| Formula | Space group | Method | Remark | Result | observed |
|---|---|---|---|---|---|
| MnI2 | P-3m1 | r2SCAN+rVV10 | - | a 4.116 Å; c-axis length 6.827 Å | a = 4.16, c = 6.82 Å (CdI2 type) |
| GeS3Sn | P21/c, No. 14 | BLYP | it relaxed far from the starting structure | a 13.015 Å; unit-cell parameter b 11.404 Å; c-axis length 7.107 Å; β 99.47 ° | b = 10.22, c = 6.873 Å (on the paper's own axes) |
| tetragonal CsAuBr3 perovskite | I4/mmm | LAK | - | a 7.912 Å; c-axis length 11.547 Å | a = 7.759, c = 11.308 Å (tetragonal distorted perovskite, powder X-ray diffraction) |
| Pb2O3 | P21/c | r2SCAN meta-GGA | - | a 7.606 Å; unit-cell parameter b 5.686 Å; c-axis length 7.888 Å; β 112.97 ° | - |
| orthorhombic strontium zirconium oxide | Pnma, No. 62 | optB88-vdW | - | a 5.857 Å; unit-cell parameter b 8.230 Å; c-axis length 5.806 Å | a = 5.796, b = 5.817, c = 8.205 Å (orthorhombic perovskite, 295 K, Pbnm setting, powder XRD, on the paper's own axes) |
| Au3Ho | Pmmn, No. 59 | BLYP | - | a 5.129 Å; unit-cell parameter b 6.511 Å; c-axis length 5.168 Å | a = 4.966, b = 6.06, c = 5.086 Å (diffraction, on the paper's own axes) |
| Ba3O15Sr2Ti5 | C2/m, No. 12 | DFT-LDA | - | a 16.549 Å; unit-cell parameter b 5.521 Å; c-axis length 6.763 Å; β 105.80 ° | - |
| orthorhombic calcium zirconium trioxide | - | vdW-DF-cx | - | a 5.759 Å; unit-cell parameter b 7.989 Å; c-axis length 5.560 Å | a = 5.759, b = 8.007, c = 5.583 Å (diffraction, on the paper's own axes) |
| SrFe12O19 | P63/mmc | r2SCAN+D4 | - | a 5.848 Å; c-axis length 22.918 Å | a = 5.89, c = 23.04 Å (M-type hexagonal ferrite, 298 K) |
| Hg3Se4Tl2 | C2/c, No. 15 | RPBE | it relaxed far from the starting structure | a 13.921 Å; unit-cell parameter b 6.932 Å; c-axis length 18.029 Å; β 112.55 ° | - |
| orthorhombic barium carbonate | Pnma, No. 62 | revPBE | - | a 6.748 Å; unit-cell parameter b 5.400 Å; c-axis length 9.020 Å | a = 6.428, b = 5.313, c = 8.896 Å (diffraction, on the paper's own axes) |
| EuIr2Si2 | I4/mmm | B3LYP | - | a 4.153 Å; c-axis length 10.509 Å | a = 4.074, c = 10.108 Å (diffraction) |
| selenious anhydride | P42/mbc, No. 135 | r2SCAN+rVV10 | - | a 8.283 Å; c-axis length 5.065 Å | a = 8.364, c = 5.064 Å (tetragonal) |
| AlB2-type magnesium diboride | P6/mmm, No. 191 | r2SCAN meta-GGA | - | a 3.071 Å; c-axis length 3.516 Å | a = 3.086, c = 3.521 Å (hexagonal) |
| disodium sulfite | P-3, No. 147 | rVV10 | - | a 5.479 Å; c-axis length 6.089 Å | a = 5.441, c = 6.133 Å |
| zircon-type yttrium(III) phosphate | - | MS2 | - | a 6.905 Å; c-axis length 6.012 Å | a = 6.89, c = 6.04 Å (xenotime, natural mineral) |
| MoSi2-type Hf2Cu | I4/mmm | HSE06+D3 | - | a 3.121 Å; c-axis length 11.105 Å | a = 3.164, c = 11.153 Å (C11b) |
| manganese tetraboride | P21/c, No. 14 | revPBE+D3 | - | a 5.363 Å; unit-cell parameter b 5.318 Å; c-axis length 5.398 Å; β 114.77 ° | a = 5.476, b = 5.367, c = 5.502 Å (monoclinic, Peierls-distorted, single crystal, 300 K, P21/c setting, single-crystal X-ray diffraction, on the paper's own axes) |
| Cs2Hg3I8 | Cm | vdW-DF2 | - | a 7.651 Å; unit-cell parameter b 22.936 Å; c-axis length 7.996 Å; β 110.08 ° | - |
| skutterudite cobalt triarsenide | - | vdW-DF2 | - | a 8.582 Å | a = 8.204 Å (skutterudite, 298 K) |
| Cs2HgSe8Sn3 | P212121, No. 19 | BLYP | it relaxed far from the starting structure | a 8.432 Å; unit-cell parameter b 14.783 Å; c-axis length 19.853 Å | a = 7.92, b = 12.666, c = 18.538 Å (293 K, diffraction, on the paper's own axes) |
| pyrite-type MnSe2 | Pa-3 | r2SCAN meta-GGA | - | a 6.406 Å | a = 6.43 Å (cubic) |
| CuB2O4 | I-42d | r2SCAN+rVV10 | - | a 11.461 Å; c-axis length 5.609 Å | a = 11.497, c = 5.629 Å (single crystal, 298 K, single-crystal X-ray diffraction) |
| fluorite-type mercury difluoride | - | HSEsol | - | a 5.491 Å | a = 5.54 Å (fluorite type) |